Computed values

At the DFT (PBEsol) level, LaYAl2O6 (I-42m) shows a volume of 10 Å³/atom. According to DFT (PBEsol), chalcopyrite cadmium tin arsenide has a volume of 28 Å³/atom. At the r2SCAN meta-GGA level, NiMn (R-3m) (remark: doubtful) shows a volume of 10 Å³/atom. Experiment gives NiMn (P4/mmm) a volume of 11.89 Å³/atom (diffraction). According to r2SCAN+D3(BJ)-ATM, K4CdP2 (R-3m) has a volume of 35 Å³/atom. According to DFT (PBEsol), cubic chromium nitride (remark: not the ground state) has a volume of 8 Å³/atom. When it is measured, the volume is 8.92 Å³/atom (diffraction). According to DFT (PBE), Cd2ZnHgSSe3 (Pm) has a volume of 27 Å³/atom. According to MACE-MPA-0 (machine-learned potential), tantalum pentoxide (Cmmm) has a volume of 14 Å³/atom. When Ta2O5 (Pmmm) is measured, the volume is 12.73 Å³/atom (diffraction). At the rev-vdW-DF2 level, Sn2SbS2I3 (Cmc2_1) shows a volume of 32 Å³/atom. According to PET-OMAD-S (machine-learned potential), ordered Ge0.25Si0.75 (P2/m) has a volume of 21 Å³/atom. At the PET-OMat-S (machine-learned potential) level, CoAuSi2 (Pmn2_1) shows a volume of 14 Å³/atom. At the MACE-MPA-0 (machine-learned potential) level, HfZrTiSiO8 (I-4m2) shows a volume of 12 Å³/atom. At the DFT (PBE) level, Hf2Nb3CN4 (Cm) shows a volume of 11 Å³/atom. At the DFT (PBEsol) level, Y2O3 (P21/m) shows a volume of 13 Å³/atom. In the lab, Y2O3 (Ia-3) shows a volume of 14.87 Å³/atom (diffraction). According to DFT (PBEsol), Fe4CoPt5 (P4/mmm) has a volume of 13 Å³/atom. According to DFT (PBEsol), rutile-type palladium(II) fluoride (P4_2/mnm) has a volume of 14 Å³/atom. Experiment gives it a volume of 13.64 Å³/atom (diffraction). According to DFT (PBEsol), ScInGa2Al2N6 (Cm) has a volume of 12 Å³/atom. At the rev-vdW-DF2 level, Li2Mg2AsP (P-4m2) shows a volume of 19 Å³/atom. According to GFN1-xTB (tight binding), Pb4SSe3 (C2/m) has a volume of 25 Å³/atom. At the DFT (PBE) level, Ga2AlAs3 (Cm) shows a volume of 24 Å³/atom. According to PBE+D3, indium (P6_3/mmc) has a volume of 27 Å³/atom. Experimentally, In (I4/mmm) has a volume of 25.49 Å³/atom (diffraction). According to DFT (PBEsol), KNaAlGaTe4 (I222) has a volume of 29 Å³/atom. According to r2SCAN+rVV10, SnPtS2Se2 (P2/m) has a volume of 23 Å³/atom. At the DFT (PBE) level, ordered Mg0.75Zn0.25O (R-3m) shows a volume of 10 Å³/atom. According to PBE+D3(BJ), In3GaSe2S2 (Pm) has a volume of 26 Å³/atom.